Computed values

| crystal | symmetry | system | theory | remark | result | lab value |
|---|---|---|---|---|---|---|
| Ag2CdSiS4 | Pmn2_1, orthorhombic | Se_S (site 1 of 3), on 1 of 16 sublattice sites | DFT (PBEsol) | - | substitution energy 0.36 eV | - |
| WTi5C4Si2 | P3m1 | neutral Si vacancy (next to 3 Ti and 3 W), 48-atom cell, from the pure elements | GAM | doubtful: it includes the strain energy of another functional's geometry | formation energy 3.32 eV | - |
| VW(100) surface | P4/nmm, tetragonal | 9.2 Å slab | r2SCAN meta-GGA | - | surface energy 3.66 J/m² | - |
| HfRu3C | Pm-3m, cubic | Sc_Hf, on 1 of 8 sublattice sites | HSE03 | - | density of states within about 0.4 eV of the Fermi level 0.234 states/eV per atom | - |
| NpTe | Fm-3m | (110) surface, 6.5 Å film | r²SCAN+SOC | - | magnetic moment 2.26 μB per atom | - |
| ordered K0.5Na0.5SrBr3 | R3, rhombohedral | neutral V_Br (site 2 of 2), 30-atom cell, chemical potentials of the pure elements | DFT (PBEsol) | - | formation energy 4.12 eV | - |
| ordered SnAs0.8P0.2(100) surface | I4/mmm, tetragonal | 6.0 Å slab | HSE06 hybrid DFT | - | calculated band gap 0.00 eV | - |
| AgSnBi | R-3m, rhombohedral | - | N12 | - | calculated band gap 0.00 eV | - |
| BaAsF(001) surface | Cmcm, orthorhombic | 6.5 Å slab | DFT (PBEsol) | - | calculated band gap 0.00 eV | - |
| W3P | C2 | Te substituting for P, 1 in 8 | r²SCAN+SOC | doubtful: it includes the strain energy of another functional's geometry | substitution energy 4.79 eV | - |
| YWC2(110) surface | Pnma, orthorhombic | 7.2 Å slab | DFT-LDA | - | calculated band gap 0.00 eV | - |
| ordered Sn0.25Si0.25Ge0.5 | P-4m2, tetragonal | - | HSE06 hybrid DFT | - | calculated widest gap near the Fermi level 0.581 eV; calculated gap between filled and empty levels 0.581 eV | - |
| stibnite Sb2S3 | - | Ni_Sb (5-fold site), on 1 of 16 sublattice sites | HSE06 hybrid DFT | - | calculated gap between filled and empty levels 0.605 eV; net spin moment of the cell 1 μB; largest spin moment on one atom 0.899 μB | - |
| Sr2PAt | R-3m, rhombohedral | - | HSE06 hybrid DFT | - | calculated widest gap near the Fermi level 2.224 eV; calculated gap between filled and empty levels 2.224 eV | - |
| PtBiSb | P2_13, cubic | neutral Sb_Bi, 24-atom cell, chemical potentials of the pure elements | r2SCAN meta-GGA | - | formation energy -0.33 eV | - |
| Pb2AsI | R3m, rhombohedral | - | HSE06 hybrid DFT | - | density of states within about 0.4 eV of the Fermi level 0.055 states/eV per atom | - |
| La3PtTe2 | I4/mmm, tetragonal | - | PET-OMat-S (machine-learned potential) | - | formation energy -1.40 eV per atom | - |
| CuTi2Sb3 | P-4m2, tetragonal | - | r2SCAN meta-GGA | - | lattice constant a 3.790 Å; lattice constant c 8.253 Å | a = 3.924, c = 8.645 Å (diffraction) |
| V3Mo8(100) surface | C2/m, monoclinic | 14.1 Å slab | BEEF-vdW | - | work function 4.49 eV | - |
| Fe5Co3 | R-3m, rhombohedral | Zn_Fe (next to 5 Co and 3 Fe), on 1 of 20 sublattice sites | DFT (PBEsol) | - | substitution energy 0.03 eV | - |
| Mn5Si | P-62m | - | DFT-LDA | - | density of states within about 0.4 eV of the Fermi level 1.119 states/eV per atom | - |
| Sr3AsSb | Pmmn, orthorhombic | - | r2SCAN meta-GGA | - | lattice constant a 4.771 Å; lattice constant b 7.666 Å; lattice constant c 9.774 Å | - |
| LiGaI4 | I-4, tetragonal | neutral V_Ga, 48-atom supercell | B3PW91 | doubtful | calculated widest gap near the Fermi level 1.645 eV | - |
| Ga6PAs2Sb3 | P1 | Si substituting for Sb (site 3 of 3), 1 in 6 | HSE06 hybrid DFT | - | calculated widest gap near the Fermi level 0.308 eV; calculated gap between filled and empty levels 0.000 eV | - |
| YPd5Si | P4/mmm | neutral Si-on-Pd antisite (11-fold site), 28-atom cell, from the pure elements | PET-MAD-S 1.6 (machine-learned potential) | - | formation energy 1.28 eV | - |
| ordered Ag2Te0.5Se1.5S | Cm, monoclinic | - | BEEF-vdW | - | calculated band gap 0.00 eV | - |
| CoAl5 | I4/mcm | Mn substituting for Co, 1 in 4 | HISS | - | density of states within about 0.4 eV of the Fermi level 0.262 states/eV per atom; spin polarisation near the Fermi level -15.12 %; net spin moment of the cell 2.441 μB; largest spin moment on one atom 2.923 μB | - |
| Pt5Cu(110) surface | C2/m, monoclinic | 10.7 Å slab | DFT (PBEsol) | - | surface energy 2.15 J/m² | - |
| 4H-ZnS | - | Ti_Zn (site 2 of 2), on 1 of 16 sublattice sites | r2SCAN meta-GGA | - | lattice constant a 3.824 Å; lattice constant c 12.52 Å; mean distance from the doped site to its 4 nearest neighbours 2.427 Å; change in volume per atom 1.261 % | - |
| Rh2Sb | Pnma | neutral Sb vacancy, 24-atom cell | OFR2 | - | density of states within about 0.4 eV of the Fermi level 0.858 states/eV per atom | - |
| Ta2Nb4CN5 | C2/m, monoclinic | neutral C_N (next to 5 Nb and 1 Ta), 36-atom supercell | OFR2 | - | density of states within about 0.4 eV of the Fermi level 0.308 states/eV per atom | - |
| Nb5BGe3 | P6_3/mcm, hexagonal | Sb_Ge, Sb doping level: 8.33% | r2SCAN meta-GGA | - | lattice constant a 7.774 Å; lattice constant c 5.354 Å; mean distance from the doped site to its 13 nearest neighbours 2.962 Å; change in volume per atom 1.230 % | - |